wurtzite ZnO in P63mc | r2SCAN+rVV10 | volume 11.7 Å³/atom; vs lab value: volume 11.90 Å³/atom (298 K, diffraction)
Cu6Sr2P5 in #139 | r²SCAN | volume 15.8 Å³/atom; vs lab value: volume 16.06 Å³/atom (293 K, diffraction)
Al3Na7O8 in #2 | r2SCAN+rVV10 | volume 12.6 Å³/atom; vs lab value: volume 12.83 Å³/atom (diffraction)
MnZn4S5 in #156 | r²SCAN | volume 19.9 Å³/atom
Cu5FeO8 in F-43m | HSEsol | volume 9.7 Å³/atom
Sc2CdN in Cmcm | r²SCAN | volume 16.5 Å³/atom
MgSiAsP in #24 | r²SCAN | volume 22.0 Å³/atom
Zn4CuRh3 in #139 | r²SCAN | volume 13.1 Å³/atom
Ag3PO4 in #164 | r²SCAN | volume 13.8 Å³/atom; vs lab value: Ag3PO4 (P-43n): volume 13.68 Å³/atom (diffraction)
Li2KAs in #59 | r²SCAN | volume 23.3 Å³/atom
CuPt2Zr in #59 | r²SCAN | volume 15.7 Å³/atom
Cu6La5 in #65 | r²SCAN | volume 23.9 Å³/atom
full-Heusler GaHfPd2 | r²SCAN | volume 16.1 Å³/atom
CaGa6 in P4/mmm | r²SCAN | volume 19.9 Å³/atom
OsMo2Ta3 in #164 | r²SCAN | volume 16.4 Å³/atom
zinc-blende HgSe in F-43m | r2SCAN+rVV10 | volume 29.0 Å³/atom; vs lab value: volume 28.15 Å³/atom (diffraction)
Ga4Pb3O12 in #2 | r2SCAN+rVV10 | volume 11.4 Å³/atom
Sn4Fe2LiNaO12 in #5 | r2SCAN+U | volume 13.3 Å³/atom
Ta5B6 in Cmmm | r²SCAN | volume 10.6 Å³/atom; vs lab value: volume 10.61 Å³/atom (diffraction)
Zn2TeO5 in #15 | r²SCAN | volume 11.2 Å³/atom
Al4CoY2Ge2 in #139 | r²SCAN | volume 18.3 Å³/atom
CuCrO2 in R-3m | r2SCAN+U | volume 10.9 Å³/atom; vs lab value: volume 10.91 Å³/atom (diffraction)
Tc2ThSi2 in #139 | r²SCAN | volume 17.8 Å³/atom
AlDy2S in #63 | r²SCAN | volume 22.8 Å³/atom